Calculations on rutile TiO2 [P42/mnm] with r²SCAN (remark: doubtful: it includes the strain energy of another functional's geometry) yield an energy of formation of -3.36 eV/atom. In experiments on it, the formation enthalpy is -943.9 kJ/mol, or -3.261 eV/atom (298 K, CODATA review of thermochemical data).